First-principles data

HSE06@PBE run on MgSiN2 [R3m], -1.5% biaxial strain in the (0001) plane finished: calculated VBM–CBM gap = 3.00 eV; vs experiment: unstrained MgSiN2 (wurtzite-type superstructure, orthorhombic, Pna21): band gap = 5.6 eV (powder, X-ray absorption and emission spectroscopy)
PBEsol0 run on In3Ga3PAs5 [Pmm2, #25] finished: calculated VBM–CBM gap = 1.51 eV
HSE06 hybrid DFT run on SnSiC2 [P3m1, #156], ordered, space group P3m1, 38% unlike pairs finished: calculated VBM–CBM gap = 1.96 eV
GW (G0W0@PBE) run on BaSnTi2O6 [Amm2, #38] finished: calculated VBM–CBM gap = 2.98 eV
HSE06 hybrid DFT run on CuCd2GaS4 [I-42m, #121] finished: calculated VBM–CBM gap = 1.76 eV
HSE06@PBE run on CaPbSn2O6 [Amm2, #38] finished: calculated VBM–CBM gap = 2.64 eV
DFT (PBE) run on Ba2ZrTiO6 [Fm-3m, #225], -1.2% [001] uniaxial strain finished: calculated VBM–CBM gap = 2.32 eV; vs experiment: unstrained Ba2ZrTiO6 (alloy, Pm-3m): band gap = 3.3 eV (diffuse reflectance)
GW (G0W0@PBE) run on AgBaF3 [Pm-3m, #221] finished: calculated VBM–CBM gap = 2.19 eV
HSE06@PBE run on zinc-blende ZnS [F-43m, #216] finished: calculated VBM–CBM gap = 3.31 eV; vs experiment: band gap = 3.7 eV (zincblende, 300 K)
DFT-LDA run on vacancy-ordered double perovskite Cs2TeI6 finished: calculated VBM–CBM gap = 1.28 eV; vs experiment: optical gap = 1.59 eV (approximate, UV-visible diffuse reflectance)
HSE06 hybrid DFT run on SnSi2Ge3 [I-4m2, #119], applied [100]–[001] shear of +3.6% finished: calculated VBM–CBM gap = 0.50 eV
r2SCAN meta-GGA run on MnFeCo4Ni2 [P3m1, #156], +2% (0001) biaxial strain finished: calculated VBM–CBM gap = 0.00 eV
HSE06 hybrid DFT run on ZrTiO4 [Cmmm, #65], +0.75% [001] uniaxial strain finished: calculated VBM–CBM gap = 3.58 eV; vs experiment: unstrained ZrTiO4 (alloy, Pbcn): band gap = 3.65 eV (diffuse reflectance at room temperature)
DFT-LDA run on Co3Sn3Si [Cm, #8] finished: calculated VBM–CBM gap = 0.00 eV
PBE0@PBE run on Tl2CdSe2O6 [R-3m], on the lattice of K2CdSe2O6 finished: calculated VBM–CBM gap = 4.70 eV
HSE06@PBE run on In2SeS [Cm, #8], ordered, space group Cm, 50% unlike pairs finished: calculated VBM–CBM gap = 1.16 eV